Computed values

Task: estimate the r2SCAN result for Ti3Os in Fm-3m.
Answer: volume 15.7 Å³ per atom

Task: estimate the r2SCAN result for Bi2PtK in R3m, rhombohedral.
Answer: volume 31.4 Å³ per atom

Q: What does r2SCAN+rVV10 give for Sr2NiZn in R3m?
A: The volume is 30.7 Å³ per atom.

Q: What does r2SCAN give for GaMnFe2 in Immm, orthorhombic?
A: The volume is 12.8 Å³ per atom.

Q: What does r2SCAN give for Pt6MnSc in P4/mmm, tetragonal?
A: The volume is 15.4 Å³ per atom.

Q: What does r2SCAN give for Al2BeS4 in I-42m, tetragonal?
A: The volume is 19.2 Å³ per atom.

Task: estimate the r2SCAN+U result for Ni2GeO4 in Fd-3m.
Answer: volume 10.0 Å³ per atom

Q: What does r2SCAN give for Li2SiO3 in Cmc21?
A: The volume is 9.8 Å³ per atom.
Measurements on Li2SiO3 (Cmc21) find a volume of 9.84 Å³/atom (diffraction).

Q: What does HSE06 give for MnLi2SiS4 in I-4, tetragonal?
A: The volume is 20.2 Å³ per atom.

Task: estimate the r2SCAN result for InLiAs2O7 in C2, monoclinic.
Answer: volume 12.7 Å³ per atom

Q: What does r2SCAN give for Pt3Zr5 in P6_3/mcm, hexagonal?
A: The volume is 19.9 Å³ per atom.

Q: What does r2SCAN give for diamond cubic Sn?
A: The volume is 35.4 Å³ per atom.
In the lab, it shows a volume of 34.19 Å³/atom (diffraction).

Q: What does r2SCAN+rVV10 give for SnIn2ZnSb4 in I-42m, tetragonal?
A: The volume is 32.9 Å³ per atom.

Q: What does r2SCAN give for SnLaF7 in P2_1/c, monoclinic?
A: The volume is 16.4 Å³ per atom.

Q: What does r2SCAN+rVV10 give for orthorhombic SiSe2?
A: The volume is 28.0 Å³ per atom.
In the lab, SiSe2 (Ibam) shows a volume of 28.28 Å³/atom (diffraction).

Q: What does r2SCAN+rVV10 give for Cd5TeSe4 in I-4, tetragonal?
A: The volume is 29.5 Å³ per atom.

Q: What does r2SCAN give for In3Ni2La3 in C2/m, monoclinic?
A: The volume is 25.0 Å³ per atom.

Q: What does r2SCAN+rVV10 give for ZrS2Br2 in C2/m, monoclinic?
A: The volume is 26.3 Å³ per atom.

Task: estimate the r2SCAN result for CuMgP in F-43m, cubic.
Answer: volume 15.4 Å³ per atom

Q: What does r2SCANh give for RhTiSb in P4/nmm, tetragonal?
A: The volume is 17.5 Å³ per atom.

Task: estimate the r2SCAN result for Zr2N2S in P-3m1, trigonal.
Answer: volume 14.6 Å³ per atom
In experiments on Zr2N2S (P-3m1), the volume is 14.43 Å³/atom (diffraction).

Task: estimate the r2SCAN result for GaVNbC in P-3m1, trigonal.
Answer: volume 13.2 Å³ per atom

Task: estimate the r2SCAN result for Al2Cu2Se3S in C2, monoclinic.
Answer: volume 20.7 Å³ per atom

Task: estimate the HSE06+D3 result for Cd5TeS4 in I-4m2, tetragonal.
Answer: volume 26.1 Å³ per atom

Task: estimate the r2SCAN result for Cr3B4 in Immm, orthorhombic.
Answer: volume 8.2 Å³ per atom
Experiment gives it a volume of 8.20 Å³/atom (diffraction).

Task: estimate the r2SCAN result for Hg5Sr in C2/m, monoclinic.
Answer: volume 26.4 Å³ per atom

Task: estimate the r2SCAN result for Sn4Pd3La4 in R3, rhombohedral.
Answer: volume 26.8 Å³ per atom

Q: What does r2SCAN give for LiRbS in P4/nmm, tetragonal?
A: The volume is 23.6 Å³ per atom.
When LiRbS (P4/nmm) is measured, the volume is 23.67 Å³/atom (diffraction).

Q: What does r2SCAN give for Mn7GeN2 in P4/mmm, tetragonal?
A: The volume is 12.7 Å³ per atom.

Task: estimate the r2SCAN+rVV10 result for Nowotny–Juza ZnLiP.
Answer: volume 15.3 Å³ per atom
In experiments on it, the volume is 16.08 Å³/atom (diffraction).

Q: What does r2SCAN+rVV10 give for SnCdAg2Te4 in I-42m, tetragonal?
A: The volume is 33.4 Å³ per atom.

Task: estimate the r2SCAN result for Ag3KF6 in Cmmm, orthorhombic.
Answer: volume 16.6 Å³ per atom